Calculated properties

compound; symmetry; case; functional; remark; result; lab value
ZnWO4; P2/c, #13; -; DFT (LDA); -; "longitudinal speed of sound 5.65 km/s; transverse speed of sound 2.77 km/s; Debye temperature 420 K"; -
Zr2InC MAX phase; -; -; PBE+D3; -; "lattice constant a 3.333 Å; lattice constant c 14.928 Å"; a = 3.34, c = 14.91 Å (MAX phase)
chalcopyrite ZnGeP2; I-42d; -; revPBE+D3; the highest polar mode's; TO phonon at Γ 405 cm⁻¹; -
Li2Pd3B; P4332, #212; -; rVV10; -; volume 13.4 Å³ per atom; volume = 12.83 Å³/atom (diffraction)
Mn3O4; I41/amd, #141; -; r²SCAN+D3; D3 may have made this false; calculated band gap 1.14 eV; -
rock-salt UO; -; -; r²SCAN+rVV10; -; formation energy -2.59 eV per atom; -
MnWO4; P2/c, #13; -; HSE06+D3; "D3 may have made this false; of the electrons alone, at long wavelengths"; "refractive index 2.18; birefringence 0.141"; refractive index = 2.22 (huebnerite, at 589 nm), size of the birefringence = 0.13 (hübnerite, single crystal, at 589 nm)
LuNi; Pnma, #62; -; DFT (r2SCAN); -; "lattice constant a 6.949 Å; lattice constant b 4.009 Å; lattice constant c 5.317 Å"; -
CdI2-type GeI2; P-3m1, #164; geometry optimized at the r²SCAN+rVV10 level; hybrid DFT (HSE06); -; calculated band gap 2.57 eV; band gap = 2.59 eV (optical measurement)
alpha-AlH3; -; -; PBE0; -; formation energy -0.05 eV per atom; formation enthalpy = -12 kJ/mol (298 K, calorimetry)
ZnAs2; P21/c; -; r²SCAN0; -; "lattice constant a 9.251 Å; lattice constant b 7.687 Å; lattice constant c 7.993 Å; cell angle β 102.47 degrees"; a = 9.287, b = 7.691, c = 8.01 Å (X-ray diffraction, on the paper's own axes)
EuCdGeSe4; Ama2, #40; -; HSE06+D3; -; volume 26.1 Å³ per atom; -